ScZr2N3 (P-3m1) | DFT-PBEsol | volume 11.6 Å³/atom
triclinic OsSi₄Sb₄ (#1) | DFT-r2SCAN (remark: doubtful) | mean electron effective mass 0.25 m_e
orthorhombic Y₃NbN₄ (#65) | SevenNet-0 (machine-learned potential) | volume 13.6 Å³/atom
orthorhombic Ga₃InNAs₃ (#25) | r2SCAN+SOC | volume 20.6 Å³/atom
tetragonal Sn₂GeSi₅ (#111), +3% axial strain in the [110] direction | PET-MAD-S 1.6 (machine-learned potential) | energy relative to the unstrained cell 6.531 meV/atom | uniaxial stress, positive in tension 2.987 GPa
tetragonal Ba₃Lu₂S₆ (#139) | RS-DDH+SOC | calculated smallest direct gap 2.844 eV
Sr2CoAuP (P4/mmm) | DFT-r2SCAN | lowest optical phonon at the zone centre (negative if imaginary) -45.91 cm⁻¹
monoclinic Fe₂Al₃Ga (#5), (001) plane strained biaxially by -0.5% | MN15 | calculated smallest direct gap 2.725 eV
CaCu2 (Imma) | DFT-PBEsol | phonon-limited resistivity at 300 K 8.3 μΩ cm
PdAg2Br6 (P-31m) | WC | bulk modulus 54 GPa
BeZn3TeS3 (R3m) | PET-MAD-S 1.6 (machine-learned potential) (remark: without LO-TO splitting) | highest zone-center phonon frequency 494 cm-1
tetragonal CoMn₃Ni₄ (#123) | WC (remark: not the ground state) | net magnetic moment 1.01 μB/atom
orthorhombic Hg₄CdSe₂Te₃ (#44), (010) plane strained biaxially by +1% | PET-OMat-S (machine-learned potential) | volume 34.7 Å³/atom
monoclinic TlCu₃O₂ (#3), at 20 GPa | DFT-r2SCAN | lowest optical phonon at the zone centre (negative if imaginary) 16.33 cm⁻¹
MnAl (P4/mmm), at 5 GPa | MACE-MPA-0 (machine-learned potential) (remark: without LO-TO splitting) | highest zone-center phonon frequency 287 cm-1
Sc2TiN3 (I4/mmm) | DFT-HSE06 | bulk modulus 240 GPa
hexagonal Ba₂Ag₂AsSb (#187) | DFT-r2SCAN | volume 29.9 Å³/atom
orthorhombic Ta₄Nb₄MnFe (#65), +2.4% axial strain in the [010] direction | DFT-HSE06 | calculated band gap 0.00 eV
monoclinic CdSb₂S₄ (#12) | rVV10 | bulk modulus 32 GPa
trigonal CoPd₂In₂ (#156) | DFT-PBEsol | formation energy -0.13 eV/atom
tetragonal Mg₂ZrLi (#123) | DFT-PBEsol | lowest optical phonon at the zone centre (negative if imaginary) 156.3 cm⁻¹
monoclinic Li₂In₂S₃Se (#5) | MS0 | mean electron effective mass 0.32 m_e
TiIrRuAl6 (P4mm) | DFT-HSE06 | density of states within about 0.2 eV of the Fermi level 0.251 states/eV per atom
rhombohedral NaInO₂ (#166) | DFT-PBEsol | lattice constant a 3.245 Å | lattice constant c 16.39 Å | density 5.659 g/cm³ | mean distance to the nearest neighbour 2.267 Å; vs experiment: a = 3.235 Å (rhombohedral delafossite, hexagonal setting)